Benchmark for Ni(NO3)2 (Pa-3)

### Volume
| source | value | notes |
|---|---|---|
| DFT-PBEsol | 11.04 Å³/atom | calculated |
| SevenNet-l3i5 (machine-learned potential) | 11.88 Å³/atom | calculated |
| r2SCAN+U | 11.3 Å³/atom | calculated |
| r2SCAN+U+rVV10 | 11.06 Å³/atom | calculated |
| expt. | 10.85 Å³/atom | diffraction |

### Lattice constant a
| source | value | notes |
|---|---|---|
| DFT-PBEsol | 7.352 Å | calculated |
| DFT-PBE | 7.5 Å | calculated |
| expt. | 7.31 Å | diffraction |